DFT results

Q: What does r2SCAN+D4 give for Ba₂La₄O₃S₅ in No. 8 (remark: doubtful: it includes the strain energy of another functional's geometry)?
A: The formation energy referenced to the Fd3̄m phases of BaLa₂O₄ and BaLa₂S₄ is 24.37 meV/atom.

Q: What does HSE06 give for Au₃Pt₂ in No. 166 (+2% (0001) biaxial strain, out-of-plane dimension fixed)?
A: The near-Fermi-level density of states (DOS, window half-width ≈ 0.2 eV) is 0.363 states/eV per atom, the energy relative to the unstrained structure is 17.20 meV/atom and the mean in-plane stress σ∥ (positive = tensile) is 7.797 GPa.

Task: estimate the PBEsol result for AlN₂Sc in No. 160 (under biaxial strain of +1% in the (0001) plane).
Answer: energy relative to the unstrained structure 2.368 meV/atom and mean in-plane stress σ∥ (positive = tensile) 3.159 GPa

Q: What does r2SCAN+rVV10 give for PdSe2 in P21/c?
A: The calculated direct band gap is 0.686 eV.

Task: estimate the PET-OMat-S+D3(BJ) (machine-learned potential) result for Br₃ClH₃I₂Li₃ in No. 8.
Answer: E_form -1.05 eV per atom

Task: estimate the PBEsol result for Al₂Ga₃Sb₆Tl in No. 156.
Answer: C44 20.87 GPa, Poisson's ratio (Hill) 0.272, longitudinal acoustic velocity (polycrystalline average) 3.897 km/s, transverse acoustic velocity vT in polycrystalline form 2.182 km/s and elastic Debye temperature θD 232.6 K

Q: What does PET-OMat-S (machine-learned potential) give for AlC₂O₆Rb in No. 148?
A: The volume is 12.6 Å3/atom.

Q: What does PBEsol+D3(BJ) give for CsAuS in Cmcm?
A: The static dielectric constant κ is 8.0.

Q: What does LDA+U give for AuNiO₂ in No. 166?
A: The volume is 10.7 Å3/atom.

Q: What does r2SCAN give for Al₂As₃In₆P₅ in No. 8?
A: The calculated VBM–CBM gap is 1.12 eV.

Task: estimate the r2SCAN result for AlAu₂InPd₂Ti₂ in No. 115.
Answer: E_form -0.57 eV per atom

Q: What does PBEsol give for CuOSc₂ in No. 160?
A: The volume is 14.2 Å3/atom.

Task: estimate the LDA result for Cl₃IMgRb₂ in No. 71.
Answer: E_form -1.92 eV per atom

Task: estimate the HSE06 result for Ag₃KSe₄Sn in No. 215.
Answer: calculated direct band gap 2.048 eV and hole eff. mass (directional harmonic avg.) 0.775 m_e

Task: estimate the TM result for Mg₅Se₂Te₃ in No. 119 ([001] axis strained uniaxially by +0.8%).
Answer: energy relative to the unstrained structure 0.105 meV/atom and longitudinal stress in uniaxial tension (+) or compression (−) 0.145 GPa

When CuAlO2 (delafossite, R-3m) at ambient pressure is measured, the thermal conductivity is 3.5 W/(m K) (298 K, bulk material) and the thermal conductivity is 3.5 W/(m K) (298 K).
Task: estimate the PET-MAD-S 1.6 (machine-learned potential) result for 2H-CuAlO2 in P63/mmc (at 12 GPa).
Answer: average κL at 300 K 84.72 W/mK, lattice thermal conductivity κ⊥ (normal to c) at 300 K 84.99 W/mK, κL,c(300 K) 84.19 W/mK and κl,avg (300 K, no isotope scattering) 86.66 W/mK

In experiments on BiSiTe3 (R-3), a = 7.27, c = 21.343 Å (powder X-ray diffraction).
Q: What does r2SCAN+D3(BJ) give for BiSiTe₃ in No. 148?
A: The unit cell dimension a is 7.297 Å, the lattice parameter c is 21.84 Å, the ρ is 6.132 g/cm³ and the mean nearest-neighbor separation is 2.606 Å.

Task: estimate the r2SCAN result for GeSi in No. 187.
Answer: lowest zone-centre optic mode frequency (negative when imaginary) 66.89 cm⁻¹

Q: What does HSE06 give for Ba2Ag6AlGa3 in P-6m2?
A: The calculated VBM–CBM gap is 0.00 eV.

Experimentally, SnO (P4/nmm) has a band gap of 0.7 eV (indirect, optical absorption).
Task: estimate the HSE06 result for SnO in P213.
Answer: calculated VBM–CBM gap 2.92 eV

Task: estimate the MACE-MPA-0 (machine-learned potential) result for AgAu₂CaZn₂ in No. 164.
Answer: volume 19.8 Å3/atom

Q: What does r2SCAN give for Ca₂O₆WZn in No. 87 (remark: doubtful)?
A: The conduction-band effective mass is 2.31 m_e.

Q: What does SevenNet-l3i5 (machine-learned potential) give for SSeTe₂Zn₄ in No. 156?
A: The volume is 25.8 Å3/atom.

Experiment gives Cl6W (R-3) at ambient pressure a volume of 25.50 Å³/atom (diffraction).
Task: estimate the PET-OMAD-S+D3(BJ) (machine-learned potential) result for Cl₆W in No. 148 (at a pressure of 4 GPa).
Answer: volume 20.2 Å3/atom

Task: estimate the HSE06 result for Ag₆Ca₃Ga₂Sr in No. 160.
Answer: calculated VBM–CBM gap 0.00 eV

Q: What does PET-OMat-S (machine-learned potential) give for Be₂P₂Sr in No. 139?
A: The volume is 16.8 Å3/atom.

Task: estimate the r2SCAN result for PSeTa in No. 71.
Answer: incompressibility 131 GPa

Task: estimate the r2SCAN result for BaRh2Sn in R-3m (-1.5% uniaxial strain along [0001]).
Answer: near-Fermi-level density of states (DOS, window half-width ≈ 0.2 eV) 0.664 states/eV per atom, average Fermi velocity 4.610 10⁵ m/s, energy relative to the unstrained structure 1.586 meV/atom and longitudinal stress in uniaxial tension (+) or compression (−) -1.291 GPa

Q: What does PBEsol give for Ba₂GaSiZn₂ in No. 187?
A: The ρ(300 K) is 61.3 μΩ·cm.

Task: estimate the PBEsol result for HgMgSb₄Si₂ in No. 82.
Answer: E_form 0.06 eV per atom

In the lab, AlFe (Pm-3m) at ambient pressure shows a volume of 12.32 Å³/atom (diffraction).
Task: estimate the HSE06 result for AlFe in No. 74 (at a pressure of 4 GPa) (remark: doubtful: the cells may differ in a second way, such as a distortion that only some of them made, so their differences needn't come from the stated change).
Answer: volume 12.9 Å3/atom

Task: estimate the PBEsol result for CuTa₃Zn₂ in No. 123.
Answer: near-Fermi-level density of states (DOS, window half-width ≈ 0.2 eV) 0.548 states/eV per atom, VRH shear modulus G 75.63 GPa, Hill-averaged Young's modulus 199.2 GPa, C11 284.7 GPa, C12 135.2 GPa and C13 139.2 GPa